Pt5TiGe3 (Amm2, orthorhombic)
functional: DFT-r2SCAN
density of states N(E) averaged over approximately E_F ± 0.2 eV: 0.411 states/eV per atom

MoCo3SiGe3 (P1, triclinic)
functional: DFT-PBEsol
density of states N(E) averaged over approximately E_F ± 0.2 eV: 0.828 states/eV per atom

Ta4InSnC2 (P-6m2)
functional: DFT-PBEsol
density of states N(E) averaged over approximately E_F ± 0.2 eV: 0.430 states/eV per atom
arithmetic mean of the Voigt and Reuss shear moduli: 95.22 GPa
Hill-averaged Young's modulus: 244.1 GPa
elastic stiffness c11: 300.7 GPa
elastic stiffness c12: 109.3 GPa
elastic stiffness c13: 142.6 GPa

cubic Mg2Si
functional: DFT-r2SCAN
lattice parameter a: 6.328 Å
density: 2.011 g/cm^3
mean nearest-neighbour distance: 2.740 Å
observed: a = 6.39 Å (β, cubic, precipitate phase in Al-Mg-Si alloys), density 1.94 g/cm³ (cubic, 298 K)

Ru5Pt3 (C2/m, monoclinic)
functional: PBEsol+DMFT
maximum dynamically screened moment of a d shell in the paramagnetic state: 0.192 Bohr magnetons
largest instantaneous d-shell magnetic moment: 1.605 Bohr magnetons
ratio of the quasiparticle effective mass to the band mass: 1.195

Rb3NaS2 (P-4m2), on the lattice of Cs3NaS2
functional: DFT-HSE06
calculated bandgap energy: 2.5 eV

BiS (P-3m1, trigonal)
functional: optB88-vdW
remark: doubtful
density of states N(E) averaged over approximately E_F ± 0.4 eV: 0.152 states/eV per atom

Ca3Mg2Li2P4 (P-3m1, trigonal)
functional: DFT-PBEsol
remark: without LO-TO splitting
highest-frequency Γ mode without LO–TO splitting: 473 1/cm

AuSnSb (P4222, tetragonal)
functional: DFT-HSE06
density of states N(E) averaged over approximately E_F ± 0.4 eV: 0.332 states/eV per atom

ordered ScTe0.75Se0.25 (Cmmm, orthorhombic)
functional: TASK
density of states N(E) averaged over approximately E_F ± 0.2 eV: 0.600 states/eV per atom

CrCo4Ga3 (P4/mmm)
functional: LDA (VWN)
density of states N(E) averaged over approximately E_F ± 0.2 eV: 0.739 states/eV per atom
near-E_F spin polarization: 57.59 %
maximum site-projected spin moment: 1.386 Bohr magnetons

Ba2WCuO6 (I4/mmm, tetragonal)
functional: DFT (LDA)
calculated bandgap energy: 0.0 eV

Al7N2P5 (I-4m2, tetragonal), lattice parameters set to Ga7N2P5 values
functional: LAK
electron band mass: 0.30 m0

In6TaVO8 (Pmm2, orthorhombic), biaxially strained by -1.6% in the (001) plane
functional: DFT-r2SCAN
cell volume per atom: 19 A^3/atom

PtPd3Te2Se6 (P1, triclinic)
functional: DFT-r2SCAN
density of states N(E) averaged over approximately E_F ± 0.4 eV: 0.377 states/eV per atom

Y2CoCuO6 (R-3, rhombohedral)
functional: DFT-PBEsol
cell volume per atom: 10 A^3/atom

Ta8Si (I4/mmm, tetragonal)
functional: MS-B86bl
heat of formation: -0.1 eV/atom

NaLi2LuP2 (P-3m1, trigonal)
functional: DFT-PBEsol
elastic Debye temperature θ_D: 400.6 K

Cr4ZnGa (P4/nmm)
functional: DFT-r2SCAN
remark: not the ground state; doubtful
net magnetization: 0.0 Bohr magnetons per atom

Fr2CuF5 (P4/mmm)
functional: r²SCAN+SOC
maximum site-projected spin moment: 1.072 Bohr magnetons
largest orbital moment magnitude on any atom: 0.060 Bohr magnetons

EuFCl (P4/nmm, tetragonal), -1% [001] uniaxial strain
functional: r²SCANh
calculated bandgap energy: 1.8 eV

Mn5CuBi3 (P63/mcm)
functional: DFT-PBE
maximum site-projected spin moment: 3.440 Bohr magnetons

MnFePtNi (Pmmm, orthorhombic)
functional: PET-OMat-S (machine-learned potential)
arithmetic mean of the Voigt and Reuss shear moduli: 114.1 GPa
Hill-averaged Young's modulus: 295.8 GPa
Hill-averaged Poisson ratio: 0.297
polycrystalline longitudinal sound velocity: 5.574 km s⁻¹
v_t (polycrystal): 2.997 km s⁻¹
elastic Debye temperature θ_D: 436.1 K

hexagonal FeGe (P6/mmm)
functional: DFT-PBEsol
net magnetization: 0.6 Bohr magnetons per atom
observed: FeGe (cubic B20, P213): saturation moment per atom 0.5 μB